First-principles data

r2SCAN+rVV10 run on InGeTe3 (space group R-3), temperature: 300 finished: max. principal κL (300 K, BTE, r2SCAN) = 2.30 W m-1 K-1, isotopically pure average lattice thermal conductivity at room temperature (r2SCAN, BTE) = 1.79 W m-1 K-1, r2SCAN BTE 4ph share of heat-carrying phonon scattering at room temperature = 6.0 %, Λ50 at room temperature (phonon BTE, r2SCAN) = 37.0 nm, κL along a at room temperature (BTE, r2SCAN) = 2.30 W m-1 K-1, κL along b at room temperature (r2SCAN, phonon BTE) = 2.30 W m-1 K-1 [experiment: thermal conductivity 1.083 W/(m K) (polycrystal, 300 K, less the electrons' part, total conductivity less the Wiedemann-Franz electronic part)]
the Boltzmann equation for a metal (on r2SCAN's electron-phonon coupling, with PBEsol's spin-orbit correction) run on HfZr4C4 (space group I4/m) finished: electronic mean free path ℓ at room temperature from r²SCAN, with any spin–orbit coupling correction included = 10.1 nm, r2SCAN electron-phonon resistivity at room temperature, SOC-corrected where applicable = 24.19 μΩ-cm, r2SCAN resistivity of a square wire of width 8 nm at room temperature, including any spin-orbit correction = 40.8 μΩ-cm, electron Drude lifetime τD at room temperature from r2SCAN, with spin–orbit correction if any = 17.9 fs, ρ_max/ρ_min over crystal directions = 1.09, smallest principal value of the phonon-limited resistivity tensor at room temperature = 22.85 μΩ-cm
HSE06 run on AgCd2AlS4 (space group I-42m) finished: smallest HSE06 direct gap between the first and second conduction bands near the band edge (up to 5 eV) = 1.67 eV
HSE06 run on K4OBr2 (space group I4/mmm) finished: calculated Eg (direct) = 2.19 eV
r2SCAN run on manganese orthosilicate (space group R-3) finished: cell volume per atom = 13 Å3/atom [experiment: Mn2SiO4 (Pnma): volume 11.62 Å³/atom (diffraction)]
r2SCAN run on Sc2GeTe4 (space group C2/m), (40-1) slab finished: γ_surf = 0.2 J/m²
r2SCAN+rVV10 run on BaAg4Te3 (space group Cmcm), (113) surface finished: γ_surf = 0.5 J/m²
HSE06 run on Zn2PtO4 (space group Imma) finished: calculated band-gap energy = 2.3 eV
r2SCAN run on InZr4N3 (space group P6_3/mmc) finished: shear modulus = 112 GPa, Young's modulus = 280 GPa
r2SCAN run on Sc2ZrCo9 (space group R-3m), (02-21) slab finished: γ_surf = 2.2 J/m²
r2SCAN run on LiHg3 (space group P6_3/mmc) finished: net spin moment = 0.0 Bohr magnetons per atom
r2SCAN run on FeCo2 (space group P4/mmm) finished: intermediate-to-maximum principal plasma frequency ratio = 1, flat-surface absorptance averaged over the solar spectrum = 35 %, visible light transmittance of a film 10 nm thick = 27 %, plasmonic FOM (−Re ε/Im ε) at 633 nm = 0.08, optical reflectance for 633 nm light = 51 %, polarization contrast in reflectance at 633 nm = 0 points
r2SCAN with the coupling to phonons run on scandium monoxide (space group Pmmn) finished: Sommerfeld coefficient γ (r2SCAN, SOC-corrected where applicable) = 1.19 mJ/(mol K²)
r2SCANh run on BaCd2O3 (space group Imm2) finished: calculated Eg (direct) = 2.28 eV, calculated band gap with SOC = 1.56 eV, mass density = 7.13 g/cm3, energy above the convex hull of competing phases = 19 meV per atom
PBEsol run on Ga3Te (space group R-3m) finished: cell volume per atom = 22 Å3/atom
r2SCAN+rVV10 run on Si2(CN2)N2 (space group Aea2), (110) slab (remark: perhaps lowered by a distortion) finished: γ_surf = 1.6 J/m²
r2SCAN+rVV10 run on Ag2BeSnS4 (space group I-42m), (112) slab (remark: may be polar) finished: γ_surf = 0.6 J/m²
r2SCAN run on TiV6Ge (space group Pm-3), (111) slab finished: γ_surf = 2.5 J/m²
r2SCAN run on Nb3O (space group R-3c) finished: cell volume per atom = 15 Å3/atom
r2SCAN+rVV10 run on YSF (space group P63/mmc) finished: enthalpy of formation = -3.3 eV per atom
rev-vdW-DF2 run on Ga2TeS2 (space group I4_1md) finished: calculated Eg (direct) = 2.05 eV
r2SCAN run on Hf8RuTe6 (space group Pmmn) finished: net spin moment = 0.0 Bohr magnetons per atom
r2SCAN with the coupling to phonons run on ZrTi2Ga4 (space group I4/mmm) finished: Sommerfeld coefficient γ (r2SCAN, SOC-corrected where applicable) = 14.30 mJ/(mol K²)
DD-r2SCANH with spin-orbit coupling run on Zn2PN3 (space group Cmc2_1) finished: offset of the lowest direct gap above the band gap computed with DD-r²SCANH = 0.81 eV
HSE06 run on TmGaO3 (space group P63cm) (remark: 4f moments left out) finished: net spin moment = 0.0 Bohr magnetons per atom
r2SCAN+rVV10 run on Ca4PdO6 (space group R-3c) finished: net spin moment = 0.0 Bohr magnetons per atom
r2SCAN+U run on NiCoV4O12 (space group P1) finished: K0 = 104 GPa
r2SCAN run on CuHg2AlTe4 (space group Pmn2_1) finished: max. principal κL (300 K, BTE, r2SCAN) = 1.40 W m-1 K-1
phonons alone in r2SCAN, at 300 K run on GeNb3S6 (space group P6_3/mcm) finished: electronic mean free path ℓ at room temperature from r²SCAN, with any spin–orbit coupling correction included = 4.1 nm, r2SCAN electron-phonon resistivity at room temperature, SOC-corrected where applicable = 89.13 μΩ-cm
r2SCAN run on KLaTe2 (space group R-3m) finished: mass density = 4.58 g/cm3, energy above the convex hull of competing phases = -110 meV per atom, cohesive energy = 4.10 eV per atom
r2SCAN run on Fe7Co (space group R-3m), (11-20) slab finished: electron work function = 4.9 eV
Boltzmann equation in r2SCAN, with Na's mass set to 6.9 run on NaHoSe2 (space group R-3m), temperature: 300, grain: 20, mass of: Na, mass: 6.9 finished: directionally averaged κL at room temperature from the r2SCAN phonon BTE with one element's mass altered = 3.98 W m-1 K-1, largest principal value of the r2SCAN BTE lattice thermal conductivity tensor at room temperature with the mass of one element artificially altered = 5.01 W m-1 K-1, smallest principal component of the lattice thermal conductivity tensor at room temperature from the Boltzmann transport equation with r²SCAN and a modified mass for one element = 1.91 W m-1 K-1, ratio of κph along the most conductive direction to that along the least conductive at room temperature with one element assigned a different mass (Boltzmann transport, r²SCAN meta-GGA) = 2.62, direction-averaged κL at room temperature without isotope scattering (r2SCAN phonon BTE, modified atomic mass for one element) = 4.08 W m-1 K-1, r²SCAN BTE mode-averaged phonon linewidth normalized by frequency at room temperature with mass substitution on one element = 2.41 %